First-principles data

Q: What does DFT-PBE give for ordered ZnSe0.25Te0.75 (R3m) (under uniaxial strain of +0.75% in the [0001] direction)?
A: The lattice constant a is 4.291 Å, the lattice constant c is 42.35 Å, the density is 5.335 g/cm³, the mean distance to the nearest neighbour is 2.605 Å, the shortest distance from Zn to its first shell of neighbours is 2.496 Å and the longest distance from Zn to its first shell of neighbours is 2.687 Å.

Q: What does DFT-PBEsol give for calcite-type GaBO3 (R-3c) (-1.5% uniaxial strain along [1-100], other dimensions held) (remark: doubtful)?
A: The hole mass (harmonic mean over directions) is 1.341 m_e.

Task: estimate the PET-MAD-S 1.6 (machine-learned potential) result for MgCd2ZnS4 (P3m1) (remark: without LO-TO splitting).
Answer: highest zone-center phonon frequency 382 cm-1

Q: What does DFT-PBEsol give for wurtzite indium phosphide ((11-20) in-plane biaxial strain of -3%, no out-of-plane cell relaxation)?
A: The mean distance to the nearest neighbour is 2.487 Å, the shortest distance from P to its first shell of neighbours is 2.487 Å and the longest distance from P to its first shell of neighbours is 2.496 Å.

Experimentally, MgNiFe4O8 (alloy, Fd-3m) has a saturation moment per atom of 0.2132 μB (nanostructure, 5 K, SQUID saturation magnetization).
Q: What does WC give for MgNiFe4O8 (R3m) (+3.38% shear strain between [11-20] and [0001])?
A: The net magnetic moment is 0.82 μB/atom.

Q: What does DFT-HSE06 give for WRuO4 (P-6m2)?
A: The computed band gap is 0.00 eV.

Task: estimate the DFT-PBEsol result for Sn5Si7 (Cm) (-1% biaxial strain in the (001) plane).
Answer: density of states within about 0.4 eV of the Fermi level 0.105 states/eV per atom, energy relative to the unstrained cell 2.119 meV/atom and mean in-plane stress, positive in tension -1.274 GPa

Q: What does DFT-PBE give for NaLaHf2O6 (P4/mmm)?
A: The volume is 13.8 Å³/atom.

In the lab, unstrained GaAs0.5Sb0.5 (alloy, F-43m) shows a band gap of 0.81 eV.
Q: What does DFT-HSE06 give for CuAu-ordered GaAs0.5Sb0.5 (using the Al2AsSb cell parameters)?
A: The computed band gap is 0.38 eV.

Q: What does LAK give for CdMnSe2 (Cm) (+1.6% biaxial strain parallel to (010))?
A: The computed band gap is 1.97 eV.

Task: estimate the PET-MAD-S 1.6 (machine-learned potential) result for ordered In0.25Ga0.75Sb (P-4m2).
Answer: bulk modulus 46 GPa

Task: estimate the DFT-PBEsol result for NaCl-type cerium monosulfide (remark: doubtful).
Answer: density of states within about 0.2 eV of the Fermi level 2.122 states/eV per atom